Calculated properties

[a learned potential, harmonic, on a structure that the potential relaxed and DFT didn't] Rb4BaSrAg2 in P3m1: MLIP-predicted lowest ω_opt(Γ) (< 0 if imaginary) = 9 cm-1, maximum phonon frequency at Γ from a machine-learned interatomic potential (no NAC) = 144 cm-1, minimum phonon frequency over cell-doubling q-points with a machine-learned interatomic potential (negative values denote imaginary frequencies) = 4 cm-1, wavenumber of the largest imaginary mode from a machine-learned force field (written as negative, 0 if absent) = 0 cm-1, phonon ω_max (MLIP) = 153 cm-1, average phonon frequency from a machine-learning interatomic potential = 60 cm-1
[r2SCAN+rVV10] KMo3S3 in #176: ratio of the second-largest to the largest principal plasma energy = 0.01
[r2SCAN with independent particles and HSE06's gap, at long wavelengths] alpha-LiAlO2 in R-3m, gap: HSE06, wavelength: 589, thickness: 500: index of refraction n(λ → ∞) at the independent-particle level = 1.67, IPA birefringence Δn(0) in the static limit = 0.020; vs measured: LiAlO2 (phase not stated): refractive index 1.606 (at 589 nm, along c)
[r2SCAN+rVV10] Tl3LaCu2Te4 in #12: heat of formation = -0.62 eV per atom
[r2SCAN] Zn2GaTaN4 in #82: D_calc = 7.43 g/cm³, energy above the convex hull of competing phases = 9 meV atom⁻¹, energy of cohesion = 4.78 eV per atom
[r2SCAN] BaSrCu2 in #160: ρ(300 K) = 25.7 μΩ cm
[PBEsol] cubic Laves phase ScAl2: average volume per atom = 17.8 Å³/atom
[Boltzmann equation in PET-MAD, on a structure that the potential relaxed and DFT didn't] TlBa2TaO6 in #87, temperature: 300: directionally averaged lattice contribution to the thermal conductivity at room temperature (MLFF + BTE) = 2.10 W m-1 K-1, κ_ph at room temperature along the most thermally conductive direction, from the BTE using a machine learning potential (MLP) = 2.23 W m-1 K-1, min. principal κ_L (300 K, BTE, MLIP) = 2.04 W m-1 K-1, ratio of largest to smallest principal lattice thermal conductivity at room temperature from the phonon Boltzmann equation with a machine-learnt potential = 1.09, average isotopically pure lattice thermal conductivity at room temperature (BTE, machine-learning potential) = 2.10 W m-1 K-1, mean relative phonon linewidth at room temperature (BTE, machine-learning potential) = 5.5 %
[r2SCAN+rVV10] Na2Ge2Se5 in Cmcm: net spin moment = 0.00 μB/atom
[r2SCAN+D4] NbCO4 in #65: D_calc = 3.07 g/cm³, energy above the convex hull of competing phases = 77 meV atom⁻¹
[r2SCAN] K2Be(CN2)2 in #82: D_calc = 1.90 g/cm³, energy of cohesion = 5.04 eV per atom
[strained cells' stresses (r2SCAN)] ZnBe4S5 in #5: longitudinal modulus M passed to AMSET = 174 GPa
[r2SCAN] LiSbS2 in C2/c: average volume per atom = 21.6 Å³/atom
[r2SCAN] LiAlF4 in I-4m2: net spin moment = 0.00 μB/atom
[r2SCAN] K2PbSnO3 in #146: calculated bandgap = 1.75 eV
[r2SCAN+rVV10] BaPb3Se4 in #221: average volume per atom = 30.8 Å³/atom
[r2SCAN+rVV10] CsScI4 in #88: D_calc = 3.84 g/cm³, energy above the convex hull of competing phases = 118 meV atom⁻¹, energy of cohesion = 3.27 eV per atom
[HSE06 with spin-orbit coupling] BiBrF2 in Aem2: α_R (VBM, HSE06) = 0.09 eV Å, HSE06 overall share of conduction-band-edge spins along a single axis = 97 %, direct–fundamental bandgap difference ΔE_g in HSE06 with SOC = 0.29 eV, overall uniaxial spin fraction at the valence band maximum in HSE06 = 100 %, valence-band-edge valley splitting calculated with HSE06 = 0.000 meV
[r2SCAN] LaCuIn in #189: lowest principal value of ρ_e-ph at room temperature from the r2SCAN functional = 53.98 μΩ cm
[r2SCAN, from the optical spectrum] SrAgCl in #129: Drude plasma frequency = 2.62 eV
[r2SCAN+rVV10] 2H-lead iodide in #164: electron DOS mass = 0.45 mₑ, effective electron mass m_n* in the direction of lowest mass = 0.27 mₑ, m*_e along the heaviest axis = 1.56 mₑ, energy separation to the next conduction band at the CBM = 0.88 eV, m*_DOS,h = 1.15 mₑ, smallest principal effective mass of holes = 0.88 mₑ
[r2SCAN+rVV10] Li3SrGeN2 in P21/m: net spin moment = 0.00 μB/atom
[r2SCAN] Rb3LuGe3O9 in #5: optical permittivity ε_opt = 2.74, lowest optical phonon frequency at Γ = -97 cm-1, max. Gamma-point phonon frequency (incl. LO/TO splitting) = 881 cm-1
[r2SCAN+rVV10] InTe in P4/nmm: average volume per atom = 30.8 Å³/atom; vs measured: InTe (Fm-3m): volume 29.22 Å³/atom (diffraction)
[r2SCAN] Cs3ScV2O8 in #164: calculated bandgap = 3.54 eV
[r2SCAN+rVV10, averaged at 300 K] CdSiAs2 in Pna21: ⟨m_h*⟩ = 0.37 mₑ
[r2SCAN+rVV10] KTlGe in P42/mmc: lowest optical phonon frequency at Γ = 16 cm-1, highest zone-centre vibrational wavenumber excluding the longitudinal-optical (LO) shift = 142 cm-1
[r2SCAN+rVV10, averaged at 300 K] CaInI3 in #63: ⟨m_h*⟩ = 1.85 mₑ
[r2SCAN+rVV10] Nb6PdAu in #200: hyperbolic bandwidth = 0.00 eV, C* (CIE L*C*h) = 1, L* colour parameter = 85, redness (a*) = -1, CIE b* = -1, smallest principal value of ħω_p = 3.37 eV
[LDA] K2Nb2Si3O12 in #198, compare: mixture: LDA equilibrium volume = 13.45 Å³/atom, formation energy in the local density approximation = -2.990 eV per atom
[phonons alone in r2SCAN, at 300 K] ScNb2C2P in #194: electronic mean free path ℓ at room temperature calculated with r²SCAN = 11.6 nm
[HSE06] PaSbO4 in I41/amd: calculated bandgap = 2.70 eV